First-principles data

CaZnGeAs$_{2}$ (P$\bar{6}$m2) by r2SCAN+rVV10 → density of states within about 0.2 eV of the Fermi energy 0.042 states/eV per atom
Hf$_{3}$Co$_{3}$GeSi$_{2}$ (P$\bar{6}$2m) by DFT (PBE) (remark: doubtful) → magnetic moment per atom 0.08 μB per atom
hexagonal ZnTe (P6$_{3}$mc) by MACE-MPA-0+D3(BJ) (machine-learned potential) → bulk modulus B 52 GPa [lab value: ZnTe (zincblende, F-43m): bulk modulus 52 GPa (powder, high-pressure XRD)]
ordered Si$_{0.5}$Sn$_{0.5}$ (Cm) by r2SCAN+rVV10 (remark: doubtful: it includes the strain energy of another functional's geometry) → ΔH$_{f}$ 0.15 eV/atom
cubic SrNbO$_{3}$, (001) in-plane biaxial strain of -2.4% by DFT (PBE) → mass density 5.853 g/cm^3, average nearest-neighbor distance 2.163 Å, shortest bond length from Sr to its first coordination sphere 2.803 Å, longest Sr–X distance (X = first-shell neighbor) 2.861 Å, lattice strain Δd/d$_{0}$ of the (001) planes 1.568 %
AgNO$_{3}$ (R3m) by revTPSS (remark: doubtful: it includes the strain energy of another functional's geometry) → ΔH$_{f}$ -0.10 eV/atom [lab value: AgNO3 (Pbca): formation enthalpy -124 kJ/mol, or -0.257 eV/atom (298 K)]
KSe$_{3}$Cl (R3m) by HSE06@PBE → calculated band gap 1.67 eV
SiNi$_{3}$ (Pm$\bar{3}$m) by DFT (PBE) (remark: doubtful) → density of states within about 0.2 eV of the Fermi energy 0.482 states/eV per atom
In3GaSe3S (P3m1), at 2 GPa by PET-OMAD-S+D3(BJ) (machine-learned potential) → volume per atom 24.4 Å³ per atom
ordered In$_{0.5}$Al$_{0.5}$Sb (R3m) by DFT (PBE) → Debye temperature Θ$_{D}$ from the average sound velocity 228.0 K
Mg2GeSiN4 (Pc), +4.5% shear strain between [100] and [010] by HSEsol → calculated E$_{g}$^dir 4.978 eV
ordered Hf$_{0.8}$Zr$_{0.2}$Se$_{2}$, nanosheet by DFT (r2SCAN) → calculated E$_{g}$^dir 0.969 eV
ordered In$_{0.5}$Ga$_{0.5}$As$_{0.5}$P$_{0.5}$ (Pmm2) by hybrid DFT (HSE06) → calculated E$_{g}$^dir 1.157 eV
AlB$_{4}$N$_{3}$Sb$_{2}$ (Cm) by r2SCAN+D3(BJ) → mass density 3.948 g/cm^3, average nearest-neighbor distance 1.643 Å, unit-cell edge length a 8.361 Å, cell length b 7.193 Å, cell parameter along the c axis 5.234 Å, conventional unit cell angle β 108.1 °
Ge3Sn2SiN8 (Pm), +1% uniaxial strain along [100] by DFT (PBEsol) → CBM effective mass 0.23 m0
BaHg (Pm$\bar{3}$m), +2% (001) biaxial strain, out-of-plane dimension fixed by optB86b-vdW → density of states within about 0.2 eV of the Fermi energy 0.722 states/eV per atom, ⟨v$_{F}$⟩ 6.475 10⁵ m/s, avg. in-plane stress (+ = tension) 1.273 GPa